According to G0W0 from r2SCAN, monoclinic Bi$_2$CdS$_4$ [C2/m] (on the r2SCAN+rVV10 structure) has a calculated smallest direct band-gap energy E$_g$,dir of 2.18 eV.
In experiments on As (Cmce), the band gap is 0.29 eV (quoted from a scanning tunnelling study). According to B3LYP, alpha-As (remark: it relaxed far from the starting structure) has a calculated smallest direct band-gap energy E$_g$,dir of 2.83 eV.
According to r2SCAN+D3, α-CoI$_2$ [P$\bar{3}$m1] (remark: D3 may have made this false) has a calculated smallest direct band-gap energy E$_g$,dir of 1.11 eV.
In the lab, Ag5SbS4 (Cmc21) shows a band gap of 1.6 eV (stephanite). At the DD-RSH-CAM with spin-orbit coupling level, orthorhombic Ag$_5$SbS$_4$ [Cmc2$_1$] (on the r2SCAN structure) shows a calculated smallest direct band-gap energy E$_g$,dir of 1.77 eV.
Experiment gives AlN (F-43m) a smallest direct gap of 5.93 eV (film, spectroscopic ellipsometry). At the HSEsol level, 3C-AlN shows a calculated smallest direct band-gap energy E$_g$,dir of 5.65 eV.
According to G0W0 from r2SCAN, trigonal Ba$_3$Bi$_2$TeO$_9$ [P$\bar{3}$c1] (on the r2SCAN structure) has a calculated smallest direct band-gap energy E$_g$,dir of 3.75 eV.
Experiment gives In6S7 (P21/m) a band gap of 0.64 eV (single crystal, electrical conductivity and Hall coefficient against temperature). According to PBE0, monoclinic In$_6$S$_7$ [P2$_1$/m] (on the r2SCAN structure) has a calculated smallest direct band-gap energy E$_g$,dir of 1.43 eV.
According to an optimally tuned hybrid with spin-orbit coupling, sillenite Bi$_{12}$TiO$_{20}$ (on the r2SCAN structure) has a calculated smallest direct band-gap energy E$_g$,dir of 3.68 eV.
Measurements on Bi4Ge3O12 (I-43d) find a band gap of 4.1 eV (eulytite, 298 K, approximate value). At the HSE06+D3 level, Bi4Ge3O12 [I-43d] shows a calculated smallest direct band-gap energy E$_g$,dir of 5.06 eV.
Experiment gives CdS (P63mc) a band gap of 2.42 eV (wurtzite, at Γ). According to BLYP, hexagonal CdS has a calculated smallest direct band-gap energy E$_g$,dir of 0.90 eV.
In the lab, LiTaO3 (R3c) shows a smallest direct gap of 4.9 eV (298 K). At the G0W0 from HSE06 level, ferroelectric LiTaO3 [R3c] (on the r2SCAN structure) shows a calculated smallest direct band-gap energy E$_g$,dir of 6.30 eV.
As measured, Bi7O5F11 (C2) has a band gap of 4.05 eV (UV-vis diffuse reflectance). According to HSE06 hybrid DFT, monoclinic Bi$_7$O$_5$F$_{11}$ [C2] (on the r2SCAN structure) (remark: it relaxed far from the starting structure) has a calculated smallest direct band-gap energy E$_g$,dir of 5.31 eV.
According to G0W0 from r2SCAN, K2S [Fm-3m] (on the r2SCAN+rVV10 structure) has a calculated smallest direct band-gap energy E$_g$,dir of 4.57 eV.
At the revTPSS level, orthorhombic ZrGeTe$_4$ [Cmc2$_1$] shows a calculated smallest direct band-gap energy E$_g$,dir of 0.36 eV.
According to PBE0, orthorhombic CdSb [Pbca] (on the r2SCAN+rVV10 structure) has a calculated smallest direct band-gap energy E$_g$,dir of 1.31 eV.
In the lab, CdSc2S4 (Fd-3m) shows an optical gap of 2.3 eV (spinel, optical absorption). According to G0W0 from PBE, CdSc$_2$S$_4$ thiospinel (on the r2SCAN structure) has a calculated smallest direct band-gap energy E$_g$,dir of 2.28 eV.
At the r2SCANh level, B2 CsAu shows a calculated smallest direct band-gap energy E$_g$,dir of 2.22 eV.
Experiment gives CuAlSe2 (I-42d) a band gap of 2.67 eV (chalcopyrite, 298 K). At the r2SCANh level, chalcopyrite CuAlSe$_2$ [I$\bar{4}$2d] shows a calculated smallest direct band-gap energy E$_g$,dir of 2.24 eV.
According to HSE06 with spin-orbit coupling, SnP2S6 [R3] (on the r2SCAN+rVV10 structure) has a calculated smallest direct band-gap energy E$_g$,dir of 2.36 eV.
Experimentally, LiSrAlF6 (P-31c) has an optical gap of 10.4 eV (optical absorption edge). According to r2SCANh, trigonal LiSrAlF$_6$ [P$\bar{3}$1c] has a calculated smallest direct band-gap energy E$_g$,dir of 9.47 eV.
According to an optimally tuned hybrid, Li2SO4·H2O [P21] (on the r2SCAN structure) has a calculated smallest direct band-gap energy E$_g$,dir of 10.26 eV.
According to r2SCANh, orthorhombic LiClO$_4$ [Pnma] has a calculated smallest direct band-gap energy E$_g$,dir of 8.24 eV.
At the AM05 level, orthorhombic HoCoO$_3$ (remark: 4f levels left out) shows a calculated smallest direct band-gap energy E$_g$,dir of 0.28 eV.
When Li2In2GeSe6 (Cc) is measured, the band gap is 2.3 eV (powder). At the G0W0 from HSE06 level, monoclinic Li$_2$In$_2$GeSe$_6$ [Cc] (on the r2SCAN+rVV10 structure) shows a calculated smallest direct band-gap energy E$_g$,dir of 2.90 eV.